Computed values

With vdW-DF-cx, we obtain for Sm(OH)S·H2O [Cm, monoclinic] a formation energy of -1.60 eV/atom.
Calculations on GdMg3 [Fm-3m] with r2SCAN+rVV10 yield a bulk modulus of 42 GPa.
With r2SCAN meta-GGA, we obtain for La2MgZn2 [P4/mbm] a largest atomic moment of 0.17 μB, a magnetisation of 0.11 T, a size of the spin polarisation at Fermi level of 24 % and a lead of parallel spins over the best other order of 13 meV per magnetic atom.
Calculations on Cs2 K1 O6 Os1 [P4mm, tetragonal] with r2SCAN meta-GGA yield a volume of 20.0 Å³/atom.
With r2SCAN meta-GGA, we obtain for Au2 Ti1 [Cmcm, orthorhombic] a density of 14.55 g/cm³, an energy above competing phases of -66 meV/atom, a cohesive energy of 4.33 eV/atom and a states at Fermi level of 0.33 per eV per atom.
With HSE06 hybrid DFT, we obtain for Cd1 Hg1 N8 P4 [P-4, tetragonal] a calculated band gap of 3.90 eV.
With r2SCAN+rVV10, we obtain for CsLuSnS4 [R-3] a bulk modulus of 27 GPa.
With r2SCAN meta-GGA, we obtain for Cu1 Pd2 S4 V1 [P-42m, tetragonal] a density of 4.38 g/cm³, an energy above competing phases of 114 meV/atom, a cohesive energy of 4.16 eV/atom and a states at Fermi level of 0.93 per eV per atom.
Calculations on Cs2AsF5 [I4mm] with PBE0 yield a calculated least direct gap of 6.85 eV and a density of 3.82 g/cm³.
With r2SCAN+rVV10, we obtain for RuTeSe [Pmn21] a net magnetic moment of 0.00 μB/atom.
Calculations on Br4 Cs2 I2 Pd1 [I4/mmm, tetragonal] with r2SCAN+rVV10 yield a net magnetic moment of 0.00 μB/atom.
Calculations on LiCdBi [F-43m] with r2SCAN+rVV10 yield a formation energy of -0.32 eV/atom.
Calculations on potassium calcium trifluoride [Pnma, orthorhombic] with DFT (PBE) yield a volume of 17.3 Å³/atom.
Calculations on Fe1 Mn2 Na1 O6 [Pmmn, orthorhombic] with r2SCAN meta-GGA yield a formation energy of -1.83 eV/atom.
With r2SCAN meta-GGA, we obtain for Be2 O8 P2 Sr1 [P-3, trigonal] a calculated band gap of 6.59 eV.
With r2SCAN+rVV10, we obtain for Cd3 Cs1 Li1 Te4 [C222, orthorhombic] a net magnetic moment of 0.00 μB/atom.
With r2SCAN meta-GGA, we obtain for F6 Li2 Rb1 Y1 [P2_1, monoclinic] a shear modulus of 29 GPa and a Young's modulus of 74 GPa.
With r2SCAN meta-GGA, we obtain for Co3 Yb1 [R-3m, rhombohedral] a largest atomic moment of 1.93 μB, a magnetisation of 0.98 T, a size of the spin polarisation at Fermi level of 71 % and a lead of parallel spins over the best other order of 84 meV per magnetic atom.
Calculations on Ca2 Ge2 Mn1 Ru1 [P4/nmm, tetragonal] with r2SCAN meta-GGA yield a calculated band gap of 0.00 eV.
Calculations on C2 La1 Os1 [Amm2, orthorhombic] with DFT (PBE) yield a formation energy of -0.06 eV/atom.
In experiments on Li2O2 (P63/mmc), the optical gap is 3.0 eV (powder, 295 K, UV/Vis diffuse reflectance). With GW (G0W0 from HSE06), we obtain for Li2O2 [P-6m2] a calculated band gap of 6.29 eV.
With r2SCAN+rVV10, we obtain for Cs1 O6 Os1 Te1 [P2/c, monoclinic] a net magnetic moment of 0.00 μB/atom.
Calculations on As1 Cd1 Cs1 [P6_3/mmc, hexagonal] with r2SCAN+rVV10 yield a formation energy of -0.53 eV/atom.
With r2SCAN meta-GGA, we obtain for MoP4 [C2/c] a volume of 16.3 Å³/atom.